- LiH4PO5 [P1]: a learned potential, which relaxed it where DFT didn't average atomic volume at the MLIP-relaxed geometry 8.96 Å3/atom, MLFF formation energy at the MLFF-optimized geometry -1.769 eV/atom, energy above the convex hull after relaxation with a machine-learned potential alone 41 meV/atom
- KCo4S4 [I4/m]: DFT-r2SCAN heat of formation -0.56 eV/atom
- lithium metagallate (LiGaO2) [Pna2_1]: DFT-r2SCAN average volume per atom 10.7 Å3/atom; vs lab value: volume = 10.75 Å³/atom (diffraction)
- Mn2AlB2 MAB phase [Cmmm]: DFT-PBE D_calc 5.78 g/cm3, energy relative to competing phases -62 meV/atom, E_coh 5.21 eV/atom, DOS at EF 0.39 per eV per atom
- bismuth tellurium iodide (BiTeI) [P3m1]: vdW-DF3-opt2 average volume per atom 37.9 Å3/atom
- AlSiTe3 [R-3]: HSE06+D3 calculated bandgap 1.69 eV
- YCdPb [P63mc]: DFT-r2SCAN net spin moment 0.00 μ_B/atom
- Cd2MnTiO6 [R3]: DFT-PBE maximum local magnetic moment 2.42 Bohr magnetons, volume magnetization μ0M 0.00 T, min(E_non-FM) − EFM -1 meV per magnetic atom
- U3NiRu2Al3 [P-62m]: DFT-r2SCAN average volume per atom 18.1 Å3/atom
- FeNbO4 [I41md]: DFT-r2SCAN heat of formation -2.36 eV/atom
- LaTiO3Se [C2/m]: DFT-PBE heat of formation -2.79 eV/atom
- Lu2Ag2Al [P4/mbm]: DFT-r2SCAN heat of formation -0.29 eV/atom